Calculated properties

nitrogen (N) [#15], +2% uniaxial strain along [001]
functional: revPBE0
calculated lowest direct band-gap energy E_dir: 10.57 eV
expt.: N2 (Pa-3): optical gap 8.5 eV (film, 6 K, VUV absorption)